DFT results

DFT-LDA run on LiAg2Ge (Fm-3m) finished: calculated band gap = 0.0 eV
DFT (r2SCAN) run on MnFeNi2Pt4 (I4/mmm, no. 139) finished: net moment = 1.3 μB/atom
DFT-LDA run on GeSi5 (Imm2), Al substituting for Ge, 1 in 5 (remark: doubtful: the k-points may have missed a band edge, or a crossing of bands) finished: calculated widest gap near the Fermi level = 0.496 eV, calculated gap between filled and empty levels = 0.000 eV
PET-OMat-S+D3(BJ) (machine-learned potential) run on Al2GaSe2S (Cm, no. 8) finished: shear modulus (Hill average) = 19.10 GPa, Young's modulus (Hill average) = 47.68 GPa, highest zone-centre vibration of the computed cell = 463.2 cm⁻¹
PW91 run on Co4Al3Fe (Im-3m, no. 229) (remark: doubtful: it includes the strain energy of another functional's geometry) finished: energy of mixing from CoFe and CoAl in the Pm-3m structure = 5.063 meV/atom
DFT (r2SCAN) run on Si4C3Ge(010) slab (Cm, no. 8), 4.8 Å thick film (remark: doubtful: it includes the strain energy of another functional's geometry) finished: surface energy = 1.5 J/m2
DFT (PBE) run on SnCd2Te3 (I4/mmm, no. 139) finished: energy of formation = -0.3 eV/atom
HSE06@PBE run on BN (P-6m2, no. 187), two-dimensional crystal, 1L finished: calculated band gap = 5.7 eV; vs measured: BN (P-6m2): optical gap 6.1 eV (film, 1 layer, 10 K, deep-UV reflectance and photoluminescence)
hybrid DFT (HSE06) run on Pb3S2Se(100) slab (C2/m, no. 12), 6.4 Å thick film finished: calculated smallest direct gap = 0.966 eV
DFT-LDA run on ZrTiP2Cl2 (Pmm2, no. 25) finished: density of states within about 0.2 eV of the Fermi level = 0.175 states/eV per atom
DFT (r2SCAN) run on GeSi4C (P3m1, no. 156), point defect Va_Ge^{0}, 24-atom supercell (remark: doubtful) finished: density of states within about 0.4 eV of the Fermi level = 0.245 states/eV per atom
DFT (PBEsol) run on NaScHgCd (P4mm), (110) surface, 9.8 Å film finished: mean distance to the nearest neighbour = 2.941 Å, distance between the film's outermost nuclei = 8.248 Å, shortest distance between two atoms = 2.835 Å
DFT (PBE) run on MoNbAs2(10-10) slab (P-3m1, no. 164), 5.8 Å thick film finished: surface energy = 1.2 J/m2
DFT (r2SCAN) run on Cu3PTe4 (I-42m, no. 121), point defect Zn_Cu (site 1 of 2), substitution level 1/12 finished: density of states within about 0.4 eV of the Fermi level = 0.277 states/eV per atom
PET-OMat-S (machine-learned potential) run on Ni2In3(0001) slab (P-3m1, no. 164), 5.3 Å thick film finished: surface energy = 0.9 J/m2
DFT (PBE) run on PdAu (R-3m) finished: volume = 17 Å³/atom
SevenNet-l3i5 (machine-learned potential) run on Si6Sn5Ge (P31m, no. 157) finished: shear modulus (Hill average) = 26.35 GPa, Young's modulus (Hill average) = 67.05 GPa, highest zone-centre vibration of the computed cell = 320.3 cm⁻¹, energy of mixing from SiSn and SiGe in the P63mc structure = 27.41 meV/atom, Poisson's ratio (Hill average) = 0.272, Vickers hardness (empirical estimate) = 3.978 GPa
revTPSS run on Mg5Zn2O7 (C2/m, no. 12), point defect Va_Mg^{0} (site 3 of 3), 42-atom supercell (remark: doubtful) finished: net spin moment of the cell = 2 μB
DFT (r2SCAN) run on layered LiNbO2, point defect F_O, substitution level 1/16 finished: substitution energy = 1.9 eV
HSE06@PBE run on In2PAs (P3m1), neutral As-on-P antisite, 36-atom cell finished: calculated widest gap near the Fermi level = 0.861 eV, calculated gap between filled and empty levels = 0.861 eV
DFT (r2SCAN) run on In2Ga3PAs4 (R3m, no. 160) finished: calculated smallest direct gap = 0.386 eV
DFT (PBEsol) run on CuZnSe2 (R3m, no. 160), point defect Va_Se^{0} (next to 3 Cu and 1 Zn), 28-atom supercell finished: mean outward shift of the defect site's first shell of neighbours = 0.605 Å, largest shift of a host atom = 0.607 Å
DFT (PBE) run on L11 PtCu(11-20) slab (R-3m, no. 166), 6.8 Å thick film finished: density of states within about 0.2 eV of the Fermi level = 0.725 states/eV per atom
revPBE run on Mg2CdO3(010) slab (Immm, no. 71), 6.7 Å thick film (remark: doubtful: it includes the strain energy of another functional's geometry) finished: surface energy = 0.6 J/m2